DFT results

ZrHfCN (R3m) / GGA-PBE / V/N 12.4 Å³/atom
FePtNi6 (Fm-3m) / MACE-MPA-0 (machine-learned potential) / V/N 11.8 Å³/atom
rocksalt ZrN, ε_biax = -0.75% in the (001) plane / PET-MAD-S 1.6 (machine-learned potential) / V/N 12.0 Å³/atom [measured: unstrained ZrN (Fm-3m): volume = 11.99 Å³/atom (diffraction)]
4H-SiC, ε_biax = +3% in the (0001) plane / GGA-PBE / V/N 11.1 Å³/atom [measured: unstrained SiC (R3m): volume = 10.34 Å³/atom (diffraction)]
MgZnNI (R3m), under 4 GPa pressure / MACE-MPA-0 (machine-learned potential) / V/N 16.6 Å³/atom
LiC (Immm) / GGA-PBEsol / V/N 11.4 Å³/atom [measured: volume = 11.99 Å³/atom (diffraction)]
scheelite HfGeO4, under 10 GPa pressure / GGA-PBEsol / V/N 9.8 Å³/atom [measured: HfGeO4 (I41/a) at ambient pressure: volume = 10.34 Å³/atom (diffraction)]
Ti (Im-3m) / GFN1-xTB (tight binding) / V/N 17.8 Å³/atom [measured: volume = 17.68 Å³/atom (298 K, diffraction)]
Co3NiSi8 (Pm-3m), under 4 GPa pressure / SevenNet-0 (machine-learned potential) / V/N 12.6 Å³/atom
LaFeSi (P4/nmm), -4.5% uniaxial strain along [001] / r²SCAN / V/N 19.4 Å³/atom
BaPb (Cmcm), ε_biax = -0.8% in the (001) plane / GGA-PBEsol / V/N 39.9 Å³/atom
MoSTe (P-3m1), ε_biax = -1.5% in the (0001) plane / PET-OMAD-S+D3(BJ) (machine-learned potential) / V/N 19.0 Å³/atom
ordered In0.75Ga0.25N (P63mc) / PET-OMAD-S (machine-learned potential) / V/N 14.4 Å³/atom
Ba3HfSn2O9 (Cmmm) / GGA-PBE / V/N 14.7 Å³/atom
LaLi2In (Fm-3m), under 2 GPa pressure / r²SCAN / V/N 21.6 Å³/atom
TlGaSeTe (P-6m2) / PBEsol+D3(BJ) / V/N 28.3 Å³/atom